With GGA-PBEsol, we obtain for Co3Pd in R-3m a lattice constant a of 2.556 Å, a lattice constant c of 24.63 Å, a density of 10.12 g/cm³, a mean distance to the nearest neighbour of 2.459 Å, a shortest distance from Pd to its first shell of neighbours of 2.556 Å and a longest distance from Pd to its first shell of neighbours of 2.631 Å. Calculations on BaSrSnTiO6 in Pmmm with GGA-PBEsol yield a lattice constant a of 4.030 Å, a lattice constant b of 5.669 Å, a lattice constant c of 5.691 Å, a density of 6.227 g/cm³, a mean distance to the nearest neighbour of 2.148 Å and a shortest distance from Sr to its first shell of neighbours of 2.822 Å. Calculations on RhCo2Ni in Pmm2 (-1.2% uniaxial strain along [010]) with GGA-PBE yield a lattice constant a of 2.605 Å, a lattice constant b of 4.085 Å, a lattice constant c of 4.438 Å, a density of 9.828 g/cm³, a mean distance to the nearest neighbour of 2.508 Å and a shortest distance from Co to its first shell of neighbours of 2.493 Å. With GGA-PBE, we obtain for Li<sub>4</sub>CaB<sub>2</sub>O<sub>6</sub> in Pnnm (under biaxial strain of -1.5% in the (100) plane) a lattice constant a of 8.258 Å, a lattice constant b of 9.179 Å, a lattice constant c of 3.453 Å, a density of 2.353 g/cm³, a mean distance to the nearest neighbour of 1.633 Å and a shortest distance from Ca to its first shell of neighbours of 2.328 Å. When Li4CaB2O6 (Pnnm) is measured, a = 8.095 Å (powder, diffraction, on the paper's own axes). Calculations on NbFeCo<sub>3</sub>Cu<sub>3</sub> in P-4m2 (-1.2% axial strain in the [001] direction) with GGA-PBEsol yield a lattice constant a of 3.594 Å, a lattice constant c of 7.117 Å, a density of 9.323 g/cm³, a mean distance to the nearest neighbour of 2.492 Å, a shortest distance from Nb to its first shell of neighbours of 2.541 Å and a longest distance from Nb to its first shell of neighbours of 2.589 Å. With PBE+D3(BJ), we obtain for ordered WS<sub>1.5</sub>Se<sub>0.5</sub> in P-3m1 (under biaxial strain of +1.2% in the (0001) plane) a lattice constant a of 3.222 Å, a lattice constant c of 24.52 Å, a density of 8.176 g/cm³, a mean distance to the nearest neighbour of 2.438 Å, a shortest distance from Se to its first shell of neighbours of 2.531 Å and a longest distance from Se to its first shell of neighbours of 2.531 Å. With GGA-PBEsol, we obtain for RuFe<sub>2</sub>Pt in P4/mmm (-0.8% axial strain in the [110] direction) a lattice constant a of 3.804 Å, a lattice constant c of 3.509 Å, a density of 13.34 g/cm³, a mean distance to the nearest neighbour of 2.588 Å, a shortest distance from Ru to its first shell of neighbours of 2.588 Å and a longest distance from Ru to its first shell of neighbours of 2.699 Å. Calculations on GeSe in P6<sub>3</sub>mc (at 2 GPa) with r²SCAN yield a lattice constant a of 4.692 Å, a lattice constant c of 5.690 Å, a density of 4.641 g/cm³ and a mean distance to the nearest neighbour of 2.558 Å. As measured, GeSe (orthorhombic, Pnma) at ambient pressure has a density of 5.52 g/cm³. Calculations on Ru<sub>9</sub>Rh in P-6m2 (under biaxial strain of +2.4% in the (0001) plane) with r²SCAN yield a lattice constant a of 2.772 Å, a lattice constant c of 21.10 Å, a density of 11.98 g/cm³, a mean distance to the nearest neighbour of 2.637 Å, a shortest distance from Ru to its first shell of neighbours of 2.618 Å and a longest distance from Ru to its first shell of neighbours of 2.772 Å. With GGA-PBE, we obtain for Bi<sub>4</sub>Ti<sub>3</sub>O<sub>12</sub> in C2/m (under biaxial strain of +1.6% in the (001) plane) a lattice constant a of 5.637 Å, a lattice constant b of 5.536 Å, a lattice constant c of 16.80 Å, a density of 7.460 g/cm³, a mean distance to the nearest neighbour of 2.001 Å and a shortest distance from O to its first shell of neighbours of 1.787 Å. Measurements on unstrained Bi4Ti3O12 (phase not stated) find a density of 7.85 g/cm³ (298 K, orthorhombic crystals). Calculations on ordered InP<sub>0.5</sub>Sb<sub>0.5</sub> in P3m1 (+1.5% axial strain in the [0001] direction) with GGA-PBE yield a lattice constant a of 4.426 Å, a lattice constant c of 7.438 Å, a density of 5.030 g/cm³, a mean distance to the nearest neighbour of 2.672 Å, a shortest distance from Sb to its first shell of neighbours of 2.802 Å and a longest distance from Sb to its first shell of neighbours of 2.898 Å. Calculations on FeCoNi<sub>2</sub> in Fm-3m with GGA-PBEsol yield a lattice constant a of 5.563 Å, a density of 8.959 g/cm³ and a mean distance to the nearest neighbour of 2.409 Å. Calculations on InGaN2 in P63mc with GGA-PBEsol yield a lattice constant a of 3.291 Å, a lattice constant c of 10.69 Å, a density of 7.037 g/cm³, a mean distance to the nearest neighbour of 1.980 Å, a shortest distance from Ga to its first shell of neighbours of 1.890 Å and a longest distance from Ga to its first shell of neighbours of 2.042 Å. With PBE+U, we obtain for GdNi9In2 in P4/mbm a lattice constant a of 8.233 Å and a lattice constant c of 4.846 Å. In experiments on GdNi9In2 (P4/mbm), a = 8.232, c = 4.834 Å (YNi9In2 type). Calculations on Eu<sub>2</sub>CdB<sub>2</sub>O<sub>6</sub> in C2/m with PBE+U yield a lattice constant a of 9.444 Å, a lattice constant b of 5.280 Å, a lattice constant c of 6.454 Å and a β of the conventional cell of 118.4 °. With GGA-PBEsol, we obtain for Cu5NiSn2 in Amm2 (at 7.5 GPa) a lattice constant a of 4.202 Å, a lattice constant b of 5.293 Å, a lattice constant c of 9.307 Å, a density of 9.849 g/cm³, a mean distance to the nearest neighbour of 2.541 Å and a shortest distance from Cu to its first shell of neighbours of 2.497 Å. Calculations on SrGa<sub>2</sub>As<sub>2</sub> in P2<sub>1</sub>/c (under biaxial strain of -2% in the (001) plane) with GGA-PBEsol yield a lattice constant a of 7.097 Å, a lattice constant b of 9.525 Å, a lattice constant c of 7.544 Å, a density of 5.432 g/cm³, a mean distance to the nearest neighbour of 2.605 Å and a shortest distance from Sr to its first shell of neighbours of 3.113 Å. Experimentally, unstrained SrGa2As2 (monoclinic, P2/m) has a density of 5.175 g/cm³ (200 K, X-ray density). With GGA-PBEsol, we obtain for TiO2(B) in C2/m (-3% biaxial strain in the (001) plane) a lattice constant a of 11.81 Å, a lattice constant b of 3.622 Å, a lattice constant c of 6.706 Å, a density of 3.854 g/cm³, a mean distance to the nearest neighbour of 1.829 Å and a shortest distance from Ti to its first shell of neighbours of 1.765 Å. In the lab, TiO2 (C2/m) shows a = 12.197, b = 3.754, c = 6.535 Å (on the paper's own axes). In the lab, unstrained TiO2 (TiO2(B), monoclinic, C2/m) shows a density of 3.73 g/cm³. With r²SCAN, we obtain for Sr<sub>2</sub>TiSnO<sub>6</sub> in P4/mmm (at 8 GPa) a lattice constant a of 5.562 Å, a lattice constant c of 3.947 Å, a density of 5.954 g/cm³, a mean distance to the nearest neighbour of 2.108 Å, a shortest distance from Sn to its first shell of neighbours of 1.973 Å and a longest distance from Sn to its first shell of neighbours of 2.013 Å. With GGA-PBE, we obtain for CdZnTe2 in I-42d a lattice constant a of 6.413 Å, a lattice constant c of 12.71 Å, a density of 5.500 g/cm³ and a mean distance to the nearest neighbour of 2.728 Å. Calculations on MgCdZn<sub>2</sub>O<sub>4</sub> in P3m1 (under biaxial strain of +1.5% in the (11-20) plane) with GGA-PBE yield a lattice constant a of 3.377 Å, a lattice constant c of 11.15 Å, a density of 5.072 g/cm³, a mean distance to the nearest neighbour of 2.025 Å, a shortest distance from O to its first shell of neighbours of 1.989 Å and a longest distance from O to its first shell of neighbours of 2.257 Å. With r²SCAN, we obtain for ScGaO<sub>3</sub> in P6<sub>3</sub>/mmc (under biaxial strain of +1.2% in the (11-20) plane) a lattice constant a of 3.307 Å, a lattice constant c of 11.90 Å, a density of 4.851 g/cm³, a mean distance to the nearest neighbour of 1.975 Å, a shortest distance from Ga to its first shell of neighbours of 1.896 Å and a longest distance from Ga to its first shell of neighbours of 1.970 Å. Calculations on Ba<sub>2</sub>ZrTiO<sub>6</sub> in Pmm2 with GGA-PBE yield a lattice constant a of 4.143 Å, a lattice constant b of 8.186 Å, a lattice constant c of 4.223 Å, a density of 5.910 g/cm³ and a mean distance to the nearest neighbour of 2.154 Å. Calculations on NiHgAl<sub>4</sub> in R-3m (under biaxial strain of -3% in the (0001) plane) with GGA-PBEsol yield a lattice constant a of 4.013 Å, a lattice constant c of 21.80 Å, a density of 6.016 g/cm³, a mean distance to the nearest neighbour of 2.423 Å, a shortest distance from Hg to its first shell of neighbours of 2.653 Å and a longest distance from Hg to its first shell of neighbours of 2.901 Å.